* sodium metaniobate (space group R3m, #160), +0.75% biaxial strain in the (0001) plane: SevenNet-0 (machine-learned potential) volume 13 Å³ per atom [experimental value: unstrained NaNbO3 (Pbcm): volume 11.88 Å³/atom (diffraction)]
* Ga3AlO6 (space group R3): DFT (r2SCAN) volume 9 Å³ per atom
* Ni (space group Im-3m): revPBE volume 11 Å³ per atom [experimental value: Ni (Fm-3m): volume 10.94 Å³/atom (293 K, diffraction)]
* YNbO4 (space group P-4m2), at 3 GPa: revPBE volume 12 Å³ per atom [experimental value: YNbO4 (C2/c) at ambient pressure: volume 12.22 Å³/atom (diffraction)]
* gold: DFT (r2SCAN) volume 18 Å³ per atom [experimental value: volume 16.96 Å³/atom (diffraction)]
* Au5Ag (space group P2/m): EAM (force field) volume 17 Å³ per atom
* NaLiNb₂O₆ (space group R3, #146): optB88-vdW volume 12 Å³ per atom
* La₂Ni₈InGa (space group P6̄m2, #187): DFT (r2SCAN) volume 15 Å³ per atom